First-principles data

GFN1-xTB (tight binding) predicts that SiGe7 [Pmm2] (remark: without LO-TO splitting) has a top optical phonon of 310 cm⁻¹.

MACE-MPA-0 (machine-learned potential) gives CdSnO3 (cadmium metastannate) [C2/m] (+2% biaxial strain parallel to (001)) an energy relative to the unstrained cell of 5.817 meV/atom and a mean in-plane stress, positive in tension of 3.329 GPa.

PBE predicts that WC-type zirconium monotelluride (under biaxial strain of +1.5% in the (0001) plane, other dimensions fixed) has a mean Fermi velocity of 2.861 10⁵ m/s, an energy relative to the unstrained cell of 5.518 meV/atom and a mean in-plane stress, positive in tension of 2.628 GPa.

PBEsol gives Ag2PbP2O7 (silver lead diphosphate) [P-1] (-3% axial strain in the [100] direction) a lattice constant a of 5.126 Å, a lattice constant b of 6.800 Å, a lattice constant c of 10.34 Å, a density of 6.114 g/cm³, a mean distance to the nearest neighbour of 1.729 Å and a shortest distance from O to its first shell of neighbours of 1.514 Å. As measured, Ag2PbP2O7 (P-1) has a = 5.502, b = 7.008, c = 10.018 Å (diffraction, on the paper's own axes).

PBEsol predicts that PdPtSi2 [Pmn21] has a longest distance from Pd to its first shell of neighbours of 2.894 Å.

PBEsol predicts that AuCuSn2 [P-3m1] (+3% uniaxial strain along [1-100]) has a density of states within about 0.2 eV of the Fermi level of 0.323 states/eV per atom, an energy relative to the unstrained cell of 2.509 meV/atom and a uniaxial stress, positive in tension of 1.597 GPa.

PBEsol0 gives HfTiMg2O6 [R3] a calculated band gap of 6.30 eV.

WC gives AuNi3 [Pm-3m] a density of states within about 0.2 eV of the Fermi level of 1.701 states/eV per atom, a mean Fermi velocity of 2.164 10⁵ m/s, a spin polarisation near the Fermi level of -78.19 % and a largest spin moment on one atom of 0.529 μB.

r²SCAN+SOC gives Sn5Ge4C [R3m] (remark: doubtful) a density of states within about 0.2 eV of the Fermi level of 0.102 states/eV per atom.

PBE gives rhombohedral barium metatitanate a mean electronic relative permittivity of 5.513, a long-wavelength refractive index (mean over directions) of 2.348 and a birefringence (extraordinary less ordinary index) of -0.146. Experimentally, BaTiO3 (P4mm) has an electronic permittivity of 5.8 (from n squared) and a size of the birefringence of 0.07 (single crystal). Experimentally, BaTiO3 (perovskite, P4mm) has a refractive index of 2.4.

rigid-ion Morse (force field) predicts that BaTiSi3O9 [P-6c2] (+0.5% biaxial strain in the (10-10) plane) has a volume of 13.9 Å³ per atom. Experiment gives unstrained BaTiSi3O9 (P-6c2) a volume of 13.31 Å³/atom (diffraction).

PBEsol gives AlZnScC2 [P-4m2] a density of 4.063 g/cm³, a mean distance to the nearest neighbour of 2.198 Å, a lattice constant a of 3.651 Å, a lattice constant c of 4.946 Å and a mean distance from the Al site to its 6 nearest neighbours of 2.302 Å.

PBE0@PBE gives wurtzite cadmium(II) telluride (uniaxial strain ∥ [1-100]: +1%, transverse dimensions constant) a calculated band gap of 2.20 eV. In experiments on CdTe (P63mc), the band gap is 1.47 eV (film, UV-Vis absorption).

PBEsol predicts that Mg3SeTe2 [Immm] (remark: doubtful) has a mean electron mass of 0.23 electron masses.

LAK gives ZrPb2O [Cmmm] a calculated band gap of 0.00 eV.

PBE+D3(BJ) predicts that Sb2Se2Te [R-3m] (+2% biaxial strain parallel to (0001)) has a volume of 28.3 Å³ per atom. As measured, unstrained Sb2Se2Te (R3m) has a volume of 28.79 Å³/atom (diffraction).